Formula	Symmetry	Theory	Remark	Result	measured
indium(III) arsenate	I4_1/a, tetragonal	r2SCAN+rVV10	-	volume per atom 10.8 Å^3/atom	-
thorium tritelluride	P2_1/m, monoclinic	r2SCAN+rVV10	-	calculated energy gap 0.65 eV	-
WS2: monolayer WS2 with 3 W removed, structure 52d717	-	our DFT code (PBEsol)	-	energy relative to the initial configuration 1.83 eV	-
Nd2Ni2Ga	Immm, orthorhombic	DFT-r2SCAN	4f moments left out	total magnetic moment per atom 0.00 μ_B/atom	-
C-face 3C-SiC(111) terminated with 2/3 ML CN and 1/3 ML P under −2.3% strain	-	DFT-PBEsol	counted from the hydrogen-terminated face	change in surface stress -4.98 N/m	-
La2C2Cl	Imma, orthorhombic	DFT-r2SCAN	-	volume per atom 20.7 Å^3/atom	-
4H-SiC, doped with 10^20.26 cm⁻³ Al, grown at 2100 °C with anion share 0.5 and 10^−1 bar of hydrogen, annealed at 1200 °C	-	VASP (PBEsol)	hydrogen from H2 or its compound with the anion, whichever gives it the lower chemical potential	log10 p (cm^-3) 19.93; log10 of the compensating charge density in e/cm³ 16.89; dopant supersaturation -0.283 eV	-
CaRhSi3	I4mm, tetragonal	DFT-r2SCAN	-	volume per atom 17.1 Å^3/atom	-
PbP2O7	P2_1, monoclinic	DFT-HSE06	-	calculated minimum direct band gap 3.79 eV	-
tetragonal caesium perrhenate	I4_1/a, tetragonal	DFT-r2SCAN	-	volumetric mass density 4.95 g/cm3; energy above the lowest-energy combination of other phases -200 meV/atom; atomization energy per atom 5.32 eV/atom	CsReO4 (orthorhombic H0_4, Pnma): density = 4.99 g/cm³
Er2(C2O4)(HPO3)2·4H2O	P-1, triclinic	DFT-r2SCAN	-	volume per atom 10.1 Å^3/atom	volume = 10.39 Å³/atom (293 K, diffraction)
Rb2SnOF4	P4/mmm, tetragonal	r2SCAN+rVV10	-	volumetric mass density 4.15 g/cm3; atomization energy per atom 4.23 eV/atom	-